DFT results

We ran GGA-PBEsol on antimony on a lattice site in bcc Fe (1 out of 32) and found that its energy of substitution is 0.42 eV.

When Ti2PdZn intermetallic [F-43m] is calculated with HSE12s, the mean density of states in a window of roughly ±0.4 eV centred on E_F is 0.639 states/eV per atom, the spin polarisation in the vicinity of the Fermi level is 10.19 % and the maximum local spin moment is 1.462 μ_B.

When the (100) surface of MnCo3 [I4/mmm] (8.6 Å film) is calculated with MACE-MPA-0 (machine-learned potential), the surface energy γ is 2.34 J m⁻².

When the (100) surface plane of V8W intermetallic [I4/mmm] (film 8.9 angstroms in thickness) is calculated with r²SCAN, the surface energy γ is 2.72 J m⁻².

When a neutral vacant platinum site (site 1 of 3) in magnesium platinum aluminum silicide (Mg2Pt4AlSi3) [P-4m2] (40-site supercell, all Δμ = 0 relative to the elemental phases) is calculated with r2SCAN+SOC (remark: doubtful: it includes the strain energy of another functional's geometry), the E_form is 1.77 eV.

We ran GGA-PBEsol on magnesium-site strontium in magnesium boride (MgB4) [Pnma] (1 out of 8) and found that its energy of substitution is 0.15 eV.

When a two-dimensional (2D) nanosheet of gold thallium bromide (AuTlBr4) [C2/m] (2-layer stack) is calculated with r2SCAN+rVV10, the energy of cleavage is 0.23 J m⁻².

When a neutral vacant hydrogen site in lithium nickel hydride (LiNiH3) [Pm-3m] (40 atoms/cell) is calculated with HSE (remark: doubtful), the mean density of states in a window of roughly ±0.4 eV centred on E_F is 0.140 states/eV per atom.

When the (11-20) surface plane of hexagonal Ni3N (film 9.1 angstroms in thickness) is calculated with PET-OMat-S (machine-learned potential), the surface energy γ is 1.82 J m⁻².

We ran GGA-PBEsol on strontium scandium copper oxide (Sr2ScCuO6) [Fm-3m] and found that its formation energy per atom is -2.17 eV/atom.

We ran GGA-PBEsol on the neutral hydrogen interstitial in cesium copper manganese chloride (Cs2CuMnCl6) [I4/mmm] (30-site supercell, all Δμ = 0 relative to the elemental phases) (remark: doubtful) and found that its E_form is 0.50 eV.

When the (10-10) surface of TaMoFe4 [P-3m1] (4.0 Å film) is calculated with GGA-PBEsol, the calculated energy band gap is 0.00 eV.

When the (010) surface plane of ScZr5Rh6 intermetallic [Cmmm] (film 20.7 angstroms in thickness) is calculated with r²SCAN, the mean density of states in a window of roughly ±0.2 eV centred on E_F is 0.743 states/eV per atom.

We ran TM on PtCu intermetallic [I41/amd] and found that its mean density of states in a window of roughly ±0.2 eV centred on E_F is 0.840 states/eV per atom and its mean Fermi velocity ⟨v_F⟩ is 2.643 10⁵ m/s.

When a neutral vacant antimony site (site 4 of 5) in ordered Ga0.8Al0.2Sb [Cm] (30-site supercell, all Δμ = 0 relative to the elemental phases) is calculated with r2SCAN+rVV10 (remark: doubtful: it includes the strain energy of another functional's geometry), the E_form is 3.19 eV.

We ran AM05 on Co2PtNi4 [Imm2] and found that its mean density of states in a window of roughly ±0.2 eV centred on E_F is 1.179 states/eV per atom, its spin polarisation in the vicinity of the Fermi level is -70.32 % and its maximum local spin moment is 1.734 μ_B.

We ran r2SCAN+rVV10 on Y substituting for Sc in ScBiO4 [Cmmm] (1 in 4) and found that its energy of substitution is 0.09 eV.

When the (100) surface plane of NbRh intermetallic [Pmma] (film 20.4 angstroms in thickness) is calculated with HSE, the mean density of states in a window of roughly ±0.2 eV centred on E_F is 0.607 states/eV per atom.

When the (110) surface plane of Mg3Pd2In intermetallic [P4/mmm] (film 6.6 angstroms in thickness) is calculated with rev-vdW-DF2, the E_vac − E_F is 4.01 eV.

When Sn2O3 [R-3] is calculated with LDA, the hole effective mass (harmonic mean over directions) is 0.717 mₑ.

When titanium-site magnesium in tetragonal SrTiO3 (1 out of 8) is calculated with HSE (remark: doubtful: the moment doesn't fit the electron count, so bands are partly filled on this k-mesh), the calculated largest energy gap near the Fermi level is 3.041 eV, the calculated HOMO-LUMO energy gap ΔE_HL is 0.000 eV, the net μ_spin per cell is 1.5 μ_B and the maximum local spin moment is 0.096 μ_B. In experiments on undoped SrTiO3 (perovskite, I4/mcm), the band gap is 3.22 eV (single crystal, 8 K, photoluminescence).

We ran GGA-PBEsol on cadmium magnesium telluride (CdMg5Te6) [Cm] and found that its volume is 33.6 Å3/atom.

When Ba1 Cu1 Sb1 Te3 [P21/m] is calculated with WC, the electron band mass is 0.19 mₑ.

We ran r²SCAN on the (001) surface plane of EuGa intermetallic [C2/m] (film 5.2 angstroms in thickness) and found that its mean density of states in a window of roughly ±0.2 eV centred on E_F is 1.258 states/eV per atom, its spin polarisation in the vicinity of the Fermi level is 29.98 % and its maximum local spin moment is 6.609 μ_B.